Calculated properties

compound, symmetry, system, theory, remark, result, expt.
Hf3SSe5, R3, -0.5% biaxial strain in the (0001) plane, HSE06@PBE, -, calculated band gap 1.28 eV, -
Ti3S5Se, -, freestanding sheet, PET-OMAD-S (machine-learned potential), -, mean in-plane Young's modulus of the sheet 65.65 N/m, -
Ti3Hf2C2N3, R3m, +1.2% biaxial strain in the (0001) plane, DFT-PBE, -, lattice constant a 3.171 Å; lattice constant c 37.79 Å; density 8.578 g/cm³; mean distance to the nearest neighbour 2.203 Å; shortest distance from Ti to its first shell of neighbours 2.162 Å; longest distance from Ti to its first shell of neighbours 2.217 Å, -
FeLiS2, "C2/m, #12", -1.5% biaxial strain in the (001) plane, DFT-PBEsol, -, lattice constant a 5.747 Å; lattice constant b 3.332 Å; lattice constant c 5.652 Å; density 3.894 g/cm³; mean distance to the nearest neighbour 2.321 Å; shortest distance from S to its first shell of neighbours 2.252 Å, -
Si2GeO6, C222, -2% biaxial strain in the (010) plane, DFT-r2SCAN, -, electron effective mass 0.54 electron masses, -
B2NSb, "P-6m2, #187", -, DFT (LDA), -, formation energy 1.57 eV per atom, -
Ni5Co4SmGe4, "I4/mcm, #140", -, DFT-PBE, -, volume 13.2 Å³ per atom, -
fluorite-type lanthanum dihydride, -, -, TPSS, -, density of states within about 0.2 eV of the Fermi level 0.308 states/eV per atom; mean Fermi velocity 5.252 10⁵ m/s, -
NbCrPbCaO6, "F-43m, #216", -, DFT-r2SCAN, doubtful: it includes the strain energy of another functional's geometry, formation energy -2.61 eV per atom, -
HgZnSe2, R3m, +1% biaxial strain in the (0001) plane, Stillinger-Weber (force field), -, volume 25.5 Å³ per atom, -
Sn3SSe5, "R3, #146", "+1.5% biaxial strain in the (0001) plane, other dimensions held", PBE+D3(BJ), -, mean distance to the nearest neighbour 2.688 Å; shortest distance from Sn to its first shell of neighbours 2.627 Å; longest distance from Sn to its first shell of neighbours 2.754 Å, -
elpasolite cesium sodium yttrium fluoride, "Fm-3m, #225", -, DFT-PBE, -, volume 19.4 Å³ per atom, -
GeCu2O4, I-42m, -, DFT-PBEsol, -, density of states within about 0.2 eV of the Fermi level 0.471 states/eV per atom, -
AlGaBi2, P-4m2, -, DFT (LDA), doubtful, mean Fermi velocity 6.156 10⁵ m/s, -
tetragonal RuTa, -, started as P4/mmm, DFT-r2SCAN, -, formation energy -0.34 eV per atom, -
TlGaSb2, P-4m2, -, vdW-DF-cx, without LO-TO splitting, highest zone-center phonon 191 cm⁻¹, -
NiCoFePd, "Pmm2, #25", -, vdW-DF-cx, -, density of states within about 0.2 eV of the Fermi level 1.035 states/eV per atom; mean Fermi velocity 2.718 10⁵ m/s; spin polarisation near the Fermi level -70.98 %; largest spin moment on one atom 2.751 μB, -
LaSc2S4Cl, P4/mmm, -, DFT-PBEsol, -, bulk modulus 59 GPa, -
W6Ta, "I4/mmm, #139", -, EAM (force field), -, elastic constant C44 148.5 GPa, -
BiCuTe2, "R3m, #160", -, DFT-PBE, -, volume 33.7 Å³ per atom, -
Sc3AlN4, Imm2, -, DFT-PBEsol, -, density 3.663 g/cm³; mean distance to the nearest neighbour 2.043 Å; lattice constant a 3.566 Å; lattice constant b 8.801 Å; lattice constant c 6.294 Å; mean distance from the Sc site to its 4 nearest neighbours 2.120 Å, -
Sn2GeSeTe2, "P3m1, #156", -, DFT-PBE, -, hole mass (harmonic mean over directions) 0.148 m_e, -
BN, F-43m, -, DFT (LDA), -, calculated smallest direct gap 8.819 eV, "BN (hexagonal (layered), P63/mmc): smallest direct gap = 6.42 eV (film, 300 K, photocurrent excitation spectroscopy)"
In2NAs, "R3m, #160", "-3% biaxial strain in the (0001) plane, other dimensions held", PET-OMat-S (machine-learned potential), without LO-TO splitting, highest zone-center phonon 470 cm⁻¹, -
PtSSe, "C2/m, #12", -1.5% uniaxial strain along [001], PBE+D3(BJ), doubtful, density of states within about 0.2 eV of the Fermi level 0.130 states/eV per atom, -
TaBiSr2O6, "Pmm2, #25", -, rVV10, -, volume 17.1 Å³ per atom, -
ordered Mg0.625Cd0.375S, "P-4, #81", -0.5% uniaxial strain along [100], WC, -, "energy relative to the unstrained cell 0.048 meV/atom; uniaxial stress, positive in tension -0.132 GPa", -
NiPtK4H4, "P4/mmm, #123", -1% uniaxial strain along [110], MACE-MPA-0+D3(BJ) (machine-learned potential), without LO-TO splitting, highest zone-center phonon 1959 cm⁻¹, -
TiNaNBr, "R3m, #160", +1.5% biaxial strain in the (0001) plane, SCAN, -, magnetic moment 0.25 μB per atom, -
NiFe, "R-3m, #166", -, DFT-PBEsol, -, calculated band gap 0.00 eV, -
Pb2SiC2, R3m, -, revPBE, -, calculated band gap 0.00 eV, -
Hf3ZrO8, P-4m2, -, r2SCAN+rVV10, -, calculated band gap 4.95 eV, -